DFT results

crystal; symmetry; case; theory; V/N [Å³/atom]; measured
ordered CdS0.2Se0.4Te0.4; #160; -; Stillinger-Weber (force field); 29.5; -
NaBiZr2O6; #146; +1% biaxial strain in the (10-10) plane; r²SCAN; 13.8; -
NbZrCN; #123; -; r²SCAN; 11.7; -
3C-SiC; #216; +1% biaxial strain in the (111) plane; EDIP (force field); 10.5; unstrained SiC (F-43m): volume = 10.35 Å³/atom (diffraction)
WSi2C3; #156; -; PET-OMat-S (machine-learned potential); 11.3; -
Co2NiSi6; P-3m1; -1.2% biaxial strain in the (0001) plane; SevenNet-0 (machine-learned potential); 12.9; -
NaAgPdH4; #131; -; PBE; 11.8; -
ordered CdSnS0.5Se1.5; #160; -1% biaxial strain in the (10-10) plane; LDA; 22.9; -
H2ZnSiO4; #6; -; MACE-MPA-0 (machine-learned potential); 7.8; -
ordered GeS0.2Se0.2Te0.6; #8; -; r²SCAN; 25.8; -
ScGaAlN3; #9; -; SevenNet-0+D3(BJ) (machine-learned potential); 11.9; -
LiAlSn2O6; #146; +1.2% biaxial strain in the (0001) plane; rigid-ion Morse (force field); 10.7; -
cubic AlN; #216; -1% uniaxial strain along [001]; r²SCAN; 10.4; unstrained AlN (P63mc): volume = 10.43 Å³/atom (diffraction)
K2SiO3; #36; -; PBE; 17.1; K2SiO3 (P21/c): volume = 16.80 Å³/atom (diffraction)
Al3PAs2; #156; +1% biaxial strain in the (0001) plane; PBE+D3(BJ); 22.3; -
WMo3SeTe7; P3m1; -; rVV10; 25.9; -
Ga2Al2N3P; #25; -; LDA; 12.6; -
SbSeI; Pnma; -0.5% uniaxial strain along [100]; PBE+D3(BJ); 30.6; unstrained SbSeI (Pnma): volume = 31.15 Å³/atom (diffraction)
Ta3W4Ag; #6; -; SevenNet-0 (machine-learned potential); 16.9; -
Nb3W4; Cm; -; optB88-vdW; 16.8; -
NiCo2B; Pnma; -; MACE-MPA-0 (machine-learned potential); 9.4; -
spinel NiCo2S4; -; -1.2% biaxial strain in the (110) plane; PET-OMat-S (machine-learned potential); 14.4; -
cuprite-structure Ag2O; -; -; PET-OMAD-S (machine-learned potential); 17.4; volume = 17.50 Å³/atom (diffraction)
Cd3HgTe4; Pm; -1.5% uniaxial strain along [010]; Stillinger-Weber (force field); 33.7; -